DFT results

NaRhBr6 in R-3 | r2SCAN | E_form -0.7 eV/atom
ZrTiBSe in No. 187 | r2SCAN | E_form -1.1 eV/atom
rock-salt GaP in No. 225 | PBEsol | E_form -0.1 eV/atom; vs expt.: GaP (F-43m): formation enthalpy -103.2 kJ/mol (298 K, tin solution calorimetry)
InAlB₂N₄ in No. 25 | PBEsol | E_form -0.5 eV/atom
ScTaN₂O in No. 42 | MACE-MPA-0 (machine-learned potential) | E_form -1.8 eV/atom
Y₃Cu₂Ag intermetallic in No. 123 | PBEsol | E_form -0.3 eV/atom
gamma′-GaSe | rev-vdW-DF2 | E_form -0.6 eV/atom; vs expt.: GaSe (phase not stated): formation enthalpy -35 kcal/mol (298 K, combustion calorimetry)
Mg3Pd2Cu in P4/mmm | LDA | E_form -0.5 eV/atom
LuGaO3 in Imma | r2SCAN | E_form -2.9 eV/atom
Sr₂Ca₂Zn₂BiAs₃ in No. 8 | BEEF-vdW | E_form -0.9 eV/atom
ZrPt₂S₂Se₄ in No. 156 | HSE06+D3(BJ) | E_form -0.9 eV/atom
BaSr2Ti3O9 in P4/mmm | MACE-MPA-0+D3(BJ) (machine-learned potential) | E_form -3.4 eV/atom
LiNbOsSi (lithium niobium osmium silicide) in No. 216 | LDA | E_form -0.5 eV/atom
MoFe₂Rh intermetallic in No. 139 | LDA (remark: doubtful: it includes the strain energy of another functional's geometry) | E_form -0.1 eV/atom
MnInSn intermetallic in No. 47 | PBEsol | E_form 0.1 eV/atom
Cs₂Au₂Zn₂TeSe₃ in No. 8 | r2SCAN | E_form -0.8 eV/atom
V₄Ir intermetallic in No. 12 | LDA (remark: doubtful: it includes the strain energy of another functional's geometry) | E_form -0.3 eV/atom
Ga₄AlP₄Sb in No. 44 | LDA | E_form -0.4 eV/atom
Ru₄NiPd₃P₄ (ruthenium nickel palladium phosphide) in No. 215 | BEEF-vdW | E_form -0.4 eV/atom
Au3Zn in P63/mmc | r2SCAN | E_form -0.1 eV/atom
Ti₆AlGaC₂ (titanium aluminum gallium carbide) in No. 225 | LDA | E_form -0.7 eV/atom
Sr2ScSbO6 in Fm-3m | LDA | E_form -3.1 eV/atom
SrHfPt in P4/nmm | HSE06 | E_form -0.8 eV/atom
W₄Se₃STe₄ in No. 8 | PET-OMAD-S+D3(BJ) (machine-learned potential) | E_form -0.3 eV/atom